Ba₂AgSbO₆ [I4/m] by DFT (r2SCAN) -> average volume per atom 14.6 Å^3/atom
La₃ONSe₂ [C2/m] by DFT (r2SCAN) -> average volume per atom 24.3 Å^3/atom
KBe₂(BO₃)F₂ [R32] by DFT (r2SCAN) -> average volume per atom 11.6 Å^3/atom; vs experiment: volume = 11.78 Å³/atom (diffraction)
WOCl4 [I4] by r2SCAN+rVV10 -> average volume per atom 23.1 Å^3/atom; vs experiment: volume = 23.94 Å³/atom (diffraction)
Bi₆SeO₁₂ [R3̄] by DFT (r2SCAN) -> average volume per atom 15.1 Å^3/atom
ZrPtAl [P6̄2c] by DFT (r2SCAN) -> average volume per atom 17.7 Å^3/atom
SrTi4O8 [P-1] by r2SCAN+U -> average volume per atom 14.3 Å^3/atom
ScSeS [P1̄] by DFT (r2SCAN) -> average volume per atom 21.5 Å^3/atom
Y3Ge6N11 [P4bm] by DFT (r2SCAN) -> average volume per atom 13.4 Å^3/atom
PrTeCl [P4/nmm] by r2SCAN+rVV10 -> average volume per atom 27.6 Å^3/atom
InTe [R3̄m] by r2SCAN+rVV10 -> average volume per atom 35.9 Å^3/atom; vs experiment: InTe (Fm-3m): volume = 29.22 Å³/atom (diffraction)
NiRhTeO₆ [P4₂nm] by r2SCAN+U -> average volume per atom 10.7 Å^3/atom
Ba₅Y₂Al₂ZrO₁₃ [P6₃/mmc] by DFT (r2SCAN) -> average volume per atom 16.8 Å^3/atom
ordered Hg₀.₂₅Cd₀.₇₅S [Pmn2₁] by r2SCAN+rVV10 -> average volume per atom 25.2 Å^3/atom
LuAuGe [P6₃mc] by DFT (r2SCAN) -> average volume per atom 19.9 Å^3/atom; vs experiment: volume = 19.68 Å³/atom (diffraction)
ordered Hg₀.₅Cd₀.₅Se [Pmn2₁] by r2SCAN+rVV10 -> average volume per atom 28.7 Å^3/atom